compound  symmetry  system  measured  functional  remark  result
ordered Cs₀.₇₅K₀.₂₅Cl  Cmmm  neutral V_K defect, 32-atom cell, from the pure elements  -  PBEsol  -  formation energy 5.07 eV
CsO₄OsRb  I-4  -  -  PBEsol  -  formation energy -1.40 eV/atom
Ga2SiSe  I-42d  (110) surface, 6.0 Å film  -  optPBE-vdW  -  electron affinity 4.88 eV
ordered AlTa₀.₅Nb₀.₅O₄  C2  neutral V_Al defect (site 1 of 2), 24-atom cell, from the pure elements  -  HSE06  doubtful: it includes the strain energy of another functional's geometry  formation energy 13.02 eV
(100) Ir₂Mg₂Si surface  P4/mbm  12.2 Å film  -  rev-vdW-DF2  -  density of states within about 0.2 eV of the Fermi level 0.422 states/eV per atom
(11-20) strontium hexafluorogermanate surface  R-3m  3.6 Å film  -  r2SCAN  -  electron affinity 2.48 eV
Ta7Ni6  R-3m  (10-11) surface, 12.5 Å film  -  PBEsol  -  surface energy 3.08 J/m2
(100) Ni₃SbSn₂ surface  Cmcm  5.9 Å film  -  LDA  -  work function 4.62 eV
GaZn₂  I4/mmm  -  -  r2SCAN  -  lattice constant a 3.604 Å; lattice constant c 7.382 Å
ordered NbAs₀.₅P₀.₅  C2  neutral V_Nb defect (site 2 of 4), 36-atom cell, from the pure elements  -  HSE06  doubtful: it includes the strain energy of another functional's geometry  formation energy 4.92 eV
Pd₅TiZr₂  I4/mmm  -  -  PET-OMat-S (machine-learned potential)  doubtful: the cell and its end members may not have kept one structure  energy of mixing from Ti3Pd5 and Zr3Pd5 in the P4/mmm structure 5.728 meV/atom
rocksalt scandium(III) nitride  -  Re_Sc defect, 6.25% Re  -  r2SCAN  -  density of states within about 0.4 eV of the Fermi level 0.088 states/eV per atom; spin polarisation near the Fermi level -77.18 %; net spin moment of the cell 2 μB; largest spin moment on one atom 1.170 μB
(100) BrO₄Rb surface  Pnma  9.4 Å film  -  PBEsol+D3(BJ)  -  ionization potential 7.02 eV
ordered PbTe₀.₅Se₀.₅  Pmmm  -  PbTe0.5Se0.5 (alloy, Fm-3m): band gap 0.3 eV (300 K, optical gap)  rev-vdW-DF2  -  calculated band gap 0.32 eV
(110) AlNiSc₂ surface  P4/mmm  6.8 Å film  -  r2SCAN  -  density of states within about 0.2 eV of the Fermi level 0.773 states/eV per atom
AgAu₂BaGa  I-4m2  neutral V_Ga defect, 25-atom cell, from the pure elements  -  HSE06  doubtful: it includes the strain energy of another functional's geometry  formation energy 0.76 eV
SrZnO2  Pnma  (010) surface, 6.6 Å film  SrZnO2 (Pnma): band gap 3.95 eV (nanostructure, optical absorption edge)  HSE06  -  calculated band gap 3.14 eV
Ni3Si4  C2/m  (001) surface, 4.5 Å film  -  r2SCAN  -  density of states within about 0.2 eV of the Fermi level 0.570 states/eV per atom
LaIrAl3  I4mm  -  -  PBEsol  -  calculated band gap 0.00 eV
zinc molybdate  -  B incorporated on the Zn sublattice in a sheet, 1-in-6 replacement  -  PBEsol  doubtful: the cell isn't fully relaxed  calculated widest gap near the Fermi level 2.548 eV; calculated gap between filled and empty levels 0.023 eV
LaMgRu  P31m  neutral V_Ru defect (next to 6 La and 3 Mg), 27-atom cell  -  r2SCAN  -  density of states within about 0.4 eV of the Fermi level 0.543 states/eV per atom
β-Al2TiO5  Cmcm  -  -  PBEsol+DMFT  -  largest lasting moment of a d shell in the paramagnet 0.030 μB; largest instantaneous moment of a d shell 1.171 μB
(100) MoO₃Y surface  Pnma  11.8 Å film  -  HSE12s  not the ground state  electron affinity 2.51 eV
Cl₂CsTl  R3m  Cd_Tl defect, 14.3% Cd  -  PBEsol  -  lattice constant a 4.568 Å; lattice constant c 23.62 Å; mean distance from the doped site to its 6 nearest neighbours 3.139 Å; change in volume per atom -0.690 %
ordered PtSSe₀.₅Te₀.₅  P2₁/m  Br_S defect (site 1 of 2), 1 in 8  -  r²SCAN+D3(BJ)  -  substitution energy 0.55 eV
Y2Sc3GaN6  C2/m  -  -  HSE06  -  calculated smallest direct gap 1.599 eV
MnS₄Y₂  Cmc2₁  neutral V_Y defect (7-fold site), 28-atom cell  -  r²SCAN+rVV10  not the ground state  net spin moment of the cell 17 μB; largest spin moment on one atom 4.404 μB
CGe₂La₂Mn₂  C2/m  -  -  HSE06  -  density of states within about 0.2 eV of the Fermi level 0.409 states/eV per atom
Ta₂Zr  Fd-3m  neutral V_Zr defect, 24-atom cell, Ta-rich  -  r2SCAN  -  formation energy 4.31 eV
GeSi₁₁  C222  Ga_Ge defect, 1 in 4  -  HSE06  -  calculated widest gap near the Fermi level 1.008 eV; calculated gap between filled and empty levels 0.000 eV
Al₄As₄In₃Sb₃  P1  neutral V_As defect (site 3 of 4), 42-atom cell, from the pure elements  -  r2SCAN  doubtful  formation energy 3.00 eV
LaIrSbO6  P312  -  -  r2SCAN  doubtful: the cell's symmetry or starting geometry may have kept it from a lower structure  density of states within about 0.4 eV of the Fermi level 0.397 states/eV per atom; spin polarisation near the Fermi level -70.36 %